As₂BaCuSr (#36), +1.5% shear strain between [001] and [010] / r²SCAN (remark: doubtful: it relaxed to a cell whose proportions differ from the given one's by over 8%) / N(E) within ~0.2 eV of E_F 0.593 states/eV per atom / strain energy 0.381 meV per atom / shear stress component 0.278 GPa
2H-MoTe₂ (#194) / rVV10 (remark: doubtful: two programs disagree under rVV10) / lattice thermal conductivity κ_L along c at room temperature 2.135 W/m·K [measured: thermal conductivity 2.5 W/(m K) (single crystal, along c, 300 K, TDTR)]